Computed values

crystal & symmetry & case & method & remark & result & experiment \\
\hline
InLa2Te & R-3m, rhombohedral & - & r2SCAN+rVV10 & - & calculated bandgap energy 0.0 eV & - \\
CuAu-ordered Ga2AsP & P-4m2 & - & r2SCAN+rVV10 & - & calculated bandgap energy 1.5 eV & Ga2AsP (alloy, F-43m): band gap = 2.0 eV (300 K) \\
CdAg2GeS4 & I-4, tetragonal & - & derived from a search for surface states (r2SCAN+rVV10) & a learned potential puts a cut that couldn't be used 0.11 J/m² lower & bulk bandgap retention at the surface with a semilocal functional 100 % & - \\
BiCa2F2(102) surface & I4/mmm, tetragonal & - & r²SCAN & - & electron work function 3.3 eV & - \\
PrTeI & Pmmn & interstitial As & r2SCAN+rVV10, against HSE06's band edges & 4f levels left out & depth of the donor charge transition level from the CBM 1.11 eV; acceptor ionisation energy (E_A − E_V) 1.37 eV; ionization energy of the deepest defect level, measured from the nearer band edge 1.09 eV & - \\
Hf24VGe15 & Imm2 & - & r²SCAN & - & shear elastic modulus 88 GPa; elastic modulus 219 GPa & - \\
Co2CaSi3 & I4/mmm, tetragonal & - & r²SCAN & the magnetic order is undecided & net spin moment 0.0 μB per atom & - \\
Pt4Fe5(109) surface & I4/mmm, tetragonal & - & r²SCAN & - & adsorption energy of the undissociated H2S molecule with the r²SCAN meta-GGA -0.63 eV & - \\